Formula, Symmetry, Case, Theory, Remark, Result, experiment
Ba₂SeH₂, I4/mmm, -0.5% biaxial strain in the (100) plane, GGA-PBEsol, without LO-TO splitting, ω_max(Γ) 861 cm⁻¹, -
strontium chromate, I4₁/amd, -, GGA-PBEsol, -, bulk modulus 66 GPa, -
AgScSe2, I-42d, on the lattice of AgInSe2, PET-MAD-S 1.6 (machine-learned potential), -, wavenumber of the lowest-lying optical phonon at the Brillouin zone centre (negative if imaginary) 16.85 cm⁻¹, -
InAl₂NP₂, I-4m2, "-4.5% uniaxial strain along [001], other dimensions held", HSE06, -, "calculated direct gap Eg,dir 1.406 eV", -
SrPdPt3Ag, R3m, -, r2SCAN+SOC, -, formation energy -0.47 eV/atom, -
nitrogen, C222₁, at 1 GPa, rVV10, without LO-TO splitting, ω_max(Γ) 2320 cm⁻¹, N2 (Pa-3) at ambient pressure: highest zone-centre phonon 2328 cm⁻¹ (Raman)
tungsten ruthenium nitride W₃RuN₄, P3m1, -, GGA-PBEsol, -, average DOS within approximately ±0.2 eV of the Fermi level 0.627 states/eV per atom, -
V-Cr-Ni compound VCrNi₁₀, C2/m, -, PET-OMat-S (machine-learned potential), -, formation energy -0.09 eV/atom, -
NbBSe, R-3m, "+1.5% uniaxial strain along [1-100], other dimensions held", rVV10, without LO-TO splitting, ω_max(Γ) 623 cm⁻¹, -
Au-Ag-Ga compound Au₂AgGa₂, P-3m1, -, r²SCAN, without LO-TO splitting, ω_max(Γ) 172 cm⁻¹, -
LiYPtSi, F-43m, -, HSE06, -, "calculated direct gap Eg,dir 1.736 eV", -
cesium silver chloride Cs₂AgCl₇, I4/mmm, +0.8% uniaxial strain along [001], DD-RSH-CAM, -, "calculated direct gap Eg,dir 2.507 eV", -